Benchmark for C5H6N2O5 (P-1)

Volume. Calculations give 8.963 Å³/atom with r²SCAN+D3(BJ), 9.064 Å³/atom with r²SCAN+D3(BJ)-ATM, 9.145 Å³/atom with HSE06+D3, 8.78 Å³/atom with r²SCAN+rVV10, 9.101 Å³/atom with PET-OMAD-S+D3(BJ) (machine-learned potential), 9.115 Å³/atom with rVV10, 9.466 Å³/atom with HSE06+D3(BJ) and 9.134 Å³/atom with PET-MAD-S 1.6+D3(BJ) (machine-learned potential). In the lab it is 9.51 Å³/atom (298 K, diffraction).